DFT results

Al1 Ga1 Hg1 Te4 in I-4, #82 was studied in PET-OMAD-S (machine-learned potential), where its V/N equals 31.5 Å^3/atom. alpha-LiAlO2 in R-3m, #166 ((0001) in-plane biaxial strain of -0.5%) was studied in PET-OMat-S (machine-learned potential), where its V/N equals 8.2 Å^3/atom. Experimentally, unstrained LiAlO2 (P41212) has a volume of 10.52 Å³/atom (diffraction). Ge1 Sn1 Te4 in P-3m1, #164 was studied in LDA, where its V/N equals 28.3 Å^3/atom. PbZn2SSe2 in P-3m1 was studied in PET-OMAD-S (machine-learned potential), where its V/N equals 20.4 Å^3/atom.